Formula	Space group	System	observed	Method	Volume [Å³/atom]
La2GeCN4F2	C2/m, #12	-	-	PET-MAD-S 1.6 (machine-learned potential)	15.0
InGa3Te2Se2	R3m	+0.5% biaxial strain in the (0001) plane	-	HSE06+D3(BJ)	27.3
B2NP	P3m1	+3% biaxial strain in the (10-10) plane	-	PET-OMAD-S (machine-learned potential)	9.1
BaAl2Ge2O8	P-3, #147	-	BaAl2Ge2O8 (C2/c): volume = 15.11 Å³/atom (diffraction)	PET-OMat-S (machine-learned potential)	16.2
Sc2InAl2N5	R-3m, #166	-1.2% biaxial strain in the (0001) plane	-	r2SCAN meta-GGA	10.2
CdZn2S3	P63mc	-	-	DFT-LDA	20.5
CuAgCdSnSSe3	P1, #1	-	-	DFT (PBEsol)	24.6
CaGeO3 perovskite	Pnma, #62	-1.5% biaxial strain in the (100) plane	unstrained CaGeO3 (Pnma): volume = 10.32 Å³/atom (diffraction)	r²SCAN+D3(BJ)	10.1
Ge3SeTe2	P3m1, #156	+2.4% biaxial strain in the (0001) plane	-	HSE06 hybrid DFT	26.6
InFeF6	P-1, #2	-0.5% uniaxial strain along [11-20]	-	DFT (PBEsol)	14.1
CsRbAgCl7	I-4m2	-	-	r²SCAN+D4	30.0
TiMo7	Cmmm	-	-	DFT (PBEsol)	15.3
Al3InPAsSb2	Cm, #8	-	-	r2SCAN meta-GGA	26.6
Na2CaHfTe4	P2/m	-2.4% biaxial strain in the (001) plane	-	PET-OMAD-S (machine-learned potential)	28.8
Be4TeS3	Pm, #6	-	-	rVV10	18.2
Pb4Zn2S3Se3	P3m1, #156	-	-	r2SCAN meta-GGA	30.5